DFT results

Crystal	Space group	Case	Functional	Average volume per atom [Å^3/atom]	measured
spinel In2MgO4	-	-	DFT-PBEsol	12.8	-
NaHF(BF4)	C2	-	DFT-r2SCAN	11.6	-
Rh2O3(II)-type Fe2O3	-	-	DFT-HSE06	9.8	Fe2O3 (R-3c): volume = 10.09 Å³/atom (diffraction)
Y2MgNi3Sb3	P3m1	-	DFT-r2SCAN	20.4	-
Na5Ti3O8	F222	-	DFT-r2SCAN	10.7	-
Cs2AlH5	P4/mmm	-	DFT-r2SCAN	19.9	-
RbPbF3	Pna21	-	DFT-r2SCAN	20.5	-
Rh3La2Si5	Ibam, no. 72	-	DFT-r2SCAN	17.5	-
Ti2Zr3Si3	P6_3/mcm, no. 193	-	DFT-PBE	17.6	-
BaMnF4	Cmc21	-	r²SCAN+U	15.9	volume = 15.93 Å³/atom (255 K, diffraction)
CdAu2Lu	Fm-3m, no. 225	-	DFT-r2SCAN	20.0	-
InMo6S8	R-3	-	DFT-r2SCAN	18.6	-
Co2HfPH	Cmcm, no. 63	-	DFT-r2SCAN	10.6	-
Ba2SbTe	P21/m	no spin	DFT-r2SCAN	42.2	-
TbFe3(BO3)4	R32	-	r²SCAN+U	10.0	-
ZrSrO3	R-3c, no. 167	-	DFT-r2SCAN	13.9	ZrSrO3 (Pnma): volume = 13.79 Å³/atom (diffraction)
InHf3B	Pm-3m, no. 221	-	DFT-PBE	19.5	-
LiBF4	I-42m, no. 121	-	HSEsol	11.0	LiBF4 (P3121): volume = 12.67 Å³/atom (200 K, diffraction)
Ga2BeRu2Nd	P4/mmm, no. 123	-	DFT-PBE	17.0	-
Co6H	C2/m, no. 12	-	DFT-r2SCAN	9.7	-
Ca2Rh3O7	C2/m	-	DFT-r2SCAN	11.0	-
PbFCl-type CaHCl	P4/nmm, no. 129	-	DFT-r2SCAN	16.7	volume = 16.96 Å³/atom (diffraction)
BiAuBa	P6_3/mmc, no. 194	-	r²SCAN+rVV10	32.2	volume = 31.84 Å³/atom (diffraction)
BiLi5O5	C2/m, no. 12	-	DFT-r2SCAN	10.5	BiLi5O5 (Cm): volume = 10.52 Å³/atom (diffraction)